{"compound": "Ba1 Gd2 O5 Zn1", "space_group": "Pnma", "method": "RPBE", "calculated E_g^dir [eV]": 2.76}
{"compound": "spinel Co₃O₄", "method": "BEEF-vdW", "bulk modulus B_0 [GPa]": 193, "measured": "bulk modulus = 190.5 GPa (polycrystal, 295 K, resonant ultrasound spectroscopy)"}
{"compound": "Al1 Nb1 Ni2", "space_group": "Fm3̄m", "method": "vdW-DF3-opt2", "lattice parameter a [Å]": 5.957, "measured": "a = 5.969 Å (experimental value quoted from Waki et al.)"}
{"compound": "ceria (CeO₂)", "space_group": "Fm3̄m", "method": "rVV10", "average volume per atom [Å^3/atom]": 13.9, "measured": "volume = 13.20 Å³/atom (diffraction)"}
{"compound": "B1 K1 O2", "space_group": "R3̄c", "method": "HSE06", "calculated E_g^dir [eV]": 5.87}
{"compound": "B2 YRh", "space_group": "Pm3̄m", "method": "LDA", "average volume per atom [Å^3/atom]": 18.8, "measured": "volume = 19.77 Å³/atom (diffraction)"}
{"compound": "L12 TaRh₃", "space_group": "Pm3̄m", "method": "revPBE+D3", "ΔH_f [eV/atom]": -0.63}
{"compound": "CuSO4", "space_group": "Pnma", "method": "r²SCAN", "ΔH_f [eV/atom]": -1.19, "measured": "formation enthalpy = -184.7 kcal/mol, or -1.335 eV/atom (291 K)"}
{"compound": "akimotoite (MgSiO₃)", "space_group": "R3̄", "method": "PBEsol", "average volume per atom [Å^3/atom]": 8.8, "measured": "volume = 8.75 Å³/atom (diffraction)"}
{"compound": "Heusler Ru₂MnSi", "space_group": "Fm3̄m", "method": "r2SCAN0", "ΔH_f [eV/atom]": -0.68}
{"compound": "demicheleite-(I) (BiSI)", "system": "based on the r²SCAN-rVV10 crystal structure", "method": "DD-r2SCANH with spin-orbit coupling", "calculated E_g^dir [eV]": 1.86, "measured": "smallest direct gap = 1.63 eV (room-temperature photoluminescence peak)"}
{"compound": "CsCl-type TmZn", "method": "rev-vdW-DF2", "ΔH_f [eV/atom]": -0.38}
{"compound": "rock-salt BaTe", "space_group": "Fm-3m", "method": "optB88-vdW", "lattice parameter a [Å]": 7.021, "measured": "a = 7 Å (cF8)"}
{"compound": "Ba2BiFeS5", "space_group": "Pnma", "method": "HSEsol", "ΔH_f [eV/atom]": -1.40}
{"compound": "antifluorite Li2Te", "space_group": "Fm-3m", "method": "PBE0", "calculated E_g^dir [eV]": 4.68}
{"compound": "B3 Ba5 F1 O9", "space_group": "Pnma", "method": "PBEsol", "lattice parameter a [Å]": 7.597, "unit-cell edge length b [Å]": 14.698, "unit-cell edge length c [Å]": 10.225, "measured": "a = 7.608, b = 14.83, c = 10.287 Å (orthorhombic, Sr5(BO3)3F type, Pnma setting, X-ray diffraction, on the paper's own axes)"}
{"compound": "LiCrGe2O6", "space_group": "P21/c", "method": "optB86b-vdW", "average volume per atom [Å^3/atom]": 10.9, "measured": "volume = 10.79 Å³/atom (295 K, diffraction)"}
{"compound": "Mo3 Sb7", "space_group": "Im3̄m", "method": "r²SCAN", "spin moment at the Mo site [μB]": 0.00}
{"compound": "YInO3", "space_group": "P63cm", "method": "PBE+D3", "average volume per atom [Å^3/atom]": 14.1, "measured": "volume = 13.86 Å³/atom (diffraction)"}
{"compound": "double perovskite Cs2NaFeCl6", "space_group": "Fm-3m", "method": "optB86b-vdW", "average volume per atom [Å^3/atom]": 27.2, "measured": "volume = 27.64 Å³/atom (300 K, diffraction)"}
{"compound": "Ag2 Ge1 S3", "space_group": "Cmc2₁", "system": "with r2SCAN cell and atomic positions", "method": "DD-r2SCANH with spin-orbit coupling", "calculated E_g^dir [eV]": 1.96, "measured": "smallest direct gap = 2.13 eV (powder, UV-vis diffuse reflectance)"}
{"compound": "Ag1 Bi1 Br6 Cs2", "space_group": "Fm3̄m", "method": "vdW-DF2", "bulk modulus B_0 [GPa]": 21, "measured": "bulk modulus = 27.3 GPa"}
{"compound": "Mn2 Mo3 O8", "space_group": "P6₃mc", "system": "geometry: r2SCAN+U", "method": "TASK", "calculated E_g [eV]": 1.69}
{"compound": "europium iron garnet (Eu₃Fe₅O₁₂)", "method": "r2SCAN+U", "magnetic moment [μB/atom]": 0.65, "measured": "saturation moment per atom = 0.139 μB (garnet, 0 K)"}